Experiment gives Mg2C3 (Pnnm) a = 5.279 Å (powder X-ray diffraction, on the paper's own axes). Experiment gives unstrained Mg2C3 (Pnnm) a density of 2.204 g/cm³ (X-ray). Mg2C3 (Pnnm) (-2.4% biaxial strain in the (001) plane) was studied in r2SCAN meta-GGA, where its a equals 5.137 Å, its lattice parameter b equals 6.249 Å, its c-axis length equals 3.800 Å, its mass per unit volume equals 2.304 g/cm³, its avg. NN distance rNN equals 1.656 Å and its min. C–1NN distance equals 1.319 Å.

Within DFT (PBEsol), BaPdGe3 (Fmm2) is found to have an a of 6.420 Å, a lattice parameter b of 6.412 Å, a c-axis length of 10.27 Å, a mass per unit volume of 7.254 g/cm³, an avg. NN distance rNN of 2.694 Å and a mean bond length at the Ge site for 4-fold coordination of 2.636 Å.

Within r2SCAN meta-GGA, ordered Hf0.5Zr0.5Mg5 (C2/m) (remark: doubtful: the k-mesh, or the interpolation on it, may be too coarse) is found to have an a of 9.047 Å, a lattice parameter b of 9.197 Å, a c-axis length of 6.748 Å and a β (conventional cell) of 109.5 deg.

Experimentally, ScB2 (P6/mmm) has a = 3.148, c = 3.515 Å (298 K) and a density of 3.65 g/cm³. AlB2-type ScB2 (P6/mmm) was studied in r2SCAN meta-GGA, where its a equals 3.142 Å, its c-axis length equals 3.526 Å, its mass per unit volume equals 3.666 g/cm³, its avg. NN distance rNN equals 2.053 Å and its mean bond length at the Sc site for 12-fold coordination equals 2.530 Å.

Measurements on ZrMo2O8 (Pmn21) find a = 5.879, b = 7.329, c = 9.13 Å (295 K, powder X-ray diffraction, on the paper's own axes). Measurements on unstrained ZrMo2O8 (phase not stated) find a density of 3.9 g/cm³. ZrMo2O8 (Pmn21) (under uniaxial strain of -2% in the [001] direction) was studied in r2SCAN meta-GGA, where its a equals 5.924 Å, its lattice parameter b equals 7.414 Å, its c-axis length equals 9.010 Å, its mass per unit volume equals 3.450 g/cm³, its avg. NN distance rNN equals 1.780 Å and its min. Mo–1NN distance equals 1.693 Å.

In the lab, Sb2Se3 (Pnma) shows a = 11.77, b = 3.962, c = 11.62 Å (diffraction, on the paper's own axes). In the lab, unstrained Sb2Se3 (orthorhombic, Pnma) shows a density of 5.81 g/cm³. orthorhombic Sb2Se3 (Pnma) (-1% uniaxial strain along [001]) was studied in HSE06+D3, where its a equals 12.12 Å, its lattice parameter b equals 3.969 Å, its c-axis length equals 11.44 Å, its mass per unit volume equals 5.802 g/cm³, its avg. NN distance rNN equals 2.626 Å and its min. Sb–1NN distance equals 2.583 Å.

WPt5 (P-62m) was studied in r2SCAN meta-GGA, where its a equals 4.815 Å, its c-axis length equals 4.561 Å, its mass per unit volume equals 21.02 g/cm³, its avg. NN distance rNN equals 2.753 Å, its min. W–1NN distance equals 2.772 Å and its maximum distance from W to its first-shell neighbors equals 2.780 Å.

In the lab, Cd (P63/mmc) at ambient pressure shows a = 2.979, c = 5.618 Å. In the lab, Cd (hcp, P63/mmc) at ambient pressure shows a density of 8.64 g/cm³ (293 K). Within r2SCAN meta-GGA, hcp Cd (external pressure of 3 GPa) is found to have an a of 2.929 Å, a c-axis length of 5.619 Å, a mass per unit volume of 8.945 g/cm³, an avg. NN distance rNN of 2.929 Å, a min. Cd–1NN distance of 2.929 Å and a maximum distance from Cd to its first-shell neighbors of 3.279 Å.

Experimentally, YBr3 (R-3) has a = 7.072, c = 19.15 Å (BiI3 type) and a density of 3.95 g/cm³ (FeCl3 type). Within r²SCAN+D3(BJ), YBr3 (R-3) is found to have an a of 7.087 Å, a c-axis length of 19.13 Å, a mass per unit volume of 3.934 g/cm³, an avg. NN distance rNN of 2.796 Å and a mean bond length at the Y site for 6-fold coordination of 2.796 Å.

Within r2SCAN meta-GGA, Ag4CaSb2 (R-3m) is found to have an a of 4.717 Å, a c-axis length of 24.37 Å, a mass per unit volume of 7.585 g/cm³ and an avg. NN distance rNN of 2.880 Å.

Within r2SCAN meta-GGA, PtSiS (Pca21) is found to have an a of 5.798 Å, a lattice parameter b of 5.885 Å, a c-axis length of 5.746 Å, a mass per unit volume of 8.645 g/cm³, an avg. NN distance rNN of 2.268 Å and a min. S–1NN distance of 2.215 Å.

Within DFT (PBEsol), Sc3CoIn2 (P4/mmm) ((110) biaxial strain, ε = -2.4%) is found to have an a of 3.190 Å, a c-axis length of 11.03 Å, a mass per unit volume of 6.267 g/cm³, an avg. NN distance rNN of 2.817 Å, a min. Co–1NN distance of 2.648 Å and a maximum distance from Co to its first-shell neighbors of 2.726 Å.

LaZnAsO (R-3m) was studied in DFT (PBEsol), where its a equals 4.068 Å, its c-axis length equals 31.70 Å, its mass per unit volume equals 6.475 g/cm³ and its avg. NN distance rNN equals 2.420 Å.

ordered In0.4Ga0.2Al0.4N (I-4m2) was studied in r2SCAN meta-GGA, where its a equals 3.273 Å, its c-axis length equals 23.34 Å, its mass per unit volume equals 5.621 g/cm³ and its avg. NN distance rNN equals 1.974 Å.

ordered Ga0.8Al0.2P0.4As0.6 (R3m) ((0001) biaxial strain, ε = +3%) was studied in HSE06 hybrid DFT, where its a equals 4.075 Å, its c-axis length equals 47.87 Å, its mass per unit volume equals 4.287 g/cm³, its avg. NN distance rNN equals 2.426 Å, its min. P–1NN distance equals 2.371 Å and its maximum distance from P to its first-shell neighbors equals 2.459 Å.

Zr2Ge (P4/nmm) was studied in r2SCAN meta-GGA, where its a equals 3.957 Å, its c-axis length equals 7.728 Å, its mass per unit volume equals 7.002 g/cm³, its avg. NN distance rNN equals 2.804 Å and its mean bond length at the Ge site for 9-fold coordination equals 2.881 Å.